## Ge3Si2C in P3m1, +2% biaxial strain in the (10-10) plane
r²SCAN results
density of electronic states g(E) within roughly 0.4 eV on either side of the Fermi level: 0.117 states/eV per atom
energy difference ΔE with respect to the unstrained lattice: 9.585 meV per atom
average in-plane stress (tensile positive): 4.178 GPa

## AgAu3Ni8 in P-6m2, hexagonal
LDA results
density of electronic states g(E) within roughly 0.4 eV on either side of the Fermi level: 1.810 states/eV per atom
degree of spin polarisation around EF: -42.29 %
maximum site-projected spin moment: 0.450 Bohr magnetons

## AuGeSb in P213, cubic
r²SCAN results
density of electronic states g(E) within roughly 0.4 eV on either side of the Fermi level: 0.337 states/eV per atom

## YbMnSb2 in P4/nmm, spins up-up-down-down
BLYP results
remark: 4f moments left out
density of electronic states g(E) within roughly 0.4 eV on either side of the Fermi level: 0.612 states/eV per atom
maximum site-projected spin moment: 3.425 Bohr magnetons
energy relative to the ferromagnetically initialized state: -48.53 meV per Mn atom
measured: YbMnSb2 (orthorhombic Pnma): ordered moment 3.17 μB (single crystal, for Mn, single-crystal neutron diffraction)

## CN4OZr6 in C2, monoclinic, ε_biax = -3% in the (001) plane
r²SCAN results
density of electronic states g(E) within roughly 0.4 eV on either side of the Fermi level: 0.284 states/eV per atom
energy difference ΔE with respect to the unstrained lattice: 32.56 meV per atom
average in-plane stress (tensile positive): -14.49 GPa

## Si2Sn in Pmna, orthorhombic
LAK results
density of electronic states g(E) within roughly 0.4 eV on either side of the Fermi level: 0.089 states/eV per atom

## Nb2S8TaW in P-6m2, hexagonal
vdW-DF-C09 results
density of electronic states g(E) within roughly 0.4 eV on either side of the Fermi level: 0.531 states/eV per atom

## S10V4Zr in P-3m1, trigonal
r2SCAN+rVV10 results
density of electronic states g(E) within roughly 0.4 eV on either side of the Fermi level: 0.467 states/eV per atom
degree of spin polarisation around EF: 85.87 %
maximum site-projected spin moment: 1.220 Bohr magnetons

## HfSe3TeV in Pm, monoclinic, NM calculation
LDA results
density of electronic states g(E) within roughly 0.4 eV on either side of the Fermi level: 0.707 states/eV per atom

## PtIrNiSi3 in Pm
r2SCAN+rVV10 results
density of electronic states g(E) within roughly 0.4 eV on either side of the Fermi level: 0.192 states/eV per atom

## AgIMg2O6 in R3, rhombohedral, R3-ordered, unlike-pair fraction 62%
HSE results
density of electronic states g(E) within roughly 0.4 eV on either side of the Fermi level: 0.081 states/eV per atom

## Fe2Hf3Se4Ti3Zr6 in P31m, trigonal
rVV10 results
density of electronic states g(E) within roughly 0.4 eV on either side of the Fermi level: 0.831 states/eV per atom

## Cu2GdO8Y3 in Amm2, orthorhombic, under uniaxial strain of +2% in the [010] direction
GGA-PBEsol results
density of electronic states g(E) within roughly 0.4 eV on either side of the Fermi level: 0.135 states/eV per atom
degree of spin polarisation around EF: 8.31 %
maximum site-projected spin moment: 6.842 Bohr magnetons
energy difference ΔE with respect to the unstrained lattice: 5.149 meV per atom
uniaxial stress (+ tensile, − compressive): 6.763 GPa

## La4PtS2Se in P2/m, monoclinic
HISS+SOC results
density of electronic states g(E) within roughly 0.4 eV on either side of the Fermi level: 0.495 states/eV per atom

## Fe2Ga3InSe8 in C2, monoclinic, NM calculation
GGA-PBEsol results
density of electronic states g(E) within roughly 0.4 eV on either side of the Fermi level: 0.932 states/eV per atom
energy relative to the ferromagnetically initialized state: 963.1 meV per Fe atom

## parkerite-type Bi2Pd3Se2, under uniaxial strain of +1.5% in the [001] direction
vdW-DF results
density of electronic states g(E) within roughly 0.4 eV on either side of the Fermi level: 0.386 states/eV per atom
energy difference ΔE with respect to the unstrained lattice: 0.815 meV per atom
uniaxial stress (+ tensile, − compressive): 0.702 GPa

## Au2ClF3 in C2, monoclinic, C2-ordered, unlike-pair fraction 50%
mBEEF results
density of electronic states g(E) within roughly 0.4 eV on either side of the Fermi level: 0.379 states/eV per atom

## Ag3Ni5Sn4Zr4 in P-43m, cubic
LDA (VWN) results
density of electronic states g(E) within roughly 0.4 eV on either side of the Fermi level: 0.386 states/eV per atom

## OTi6 in P-31c, trigonal
r2SCAN-L results
density of electronic states g(E) within roughly 0.4 eV on either side of the Fermi level: 0.821 states/eV per atom

## CrMnO8Sb2 in Cmmm, orthorhombic, [010]–[100] shear strain: +0.75%
AM05 results
density of electronic states g(E) within roughly 0.4 eV on either side of the Fermi level: 0.229 states/eV per atom
degree of spin polarisation around EF: 64.63 %
maximum site-projected spin moment: 3.492 Bohr magnetons

## CdGd3O in R-3m, rhombohedral, under uniaxial strain of -2% in the [0001] direction
HSE results
density of electronic states g(E) within roughly 0.4 eV on either side of the Fermi level: 0.477 states/eV per atom
maximum site-projected spin moment: 7.082 Bohr magnetons

## CoGa8Ni3Y4 in Cm, monoclinic
r2SCAN+rVV10 results
density of electronic states g(E) within roughly 0.4 eV on either side of the Fermi level: 0.484 states/eV per atom

## Ir6GaAl5 in Cmmm, on the lattice of Co6GaAl5
r2SCAN+rVV10 results
density of electronic states g(E) within roughly 0.4 eV on either side of the Fermi level: 0.207 states/eV per atom

## HfMo2VO8 in C222
r²SCAN results
remark: not the ground state
density of electronic states g(E) within roughly 0.4 eV on either side of the Fermi level: 0.454 states/eV per atom
degree of spin polarisation around EF: 95.38 %
maximum site-projected spin moment: 1.585 Bohr magnetons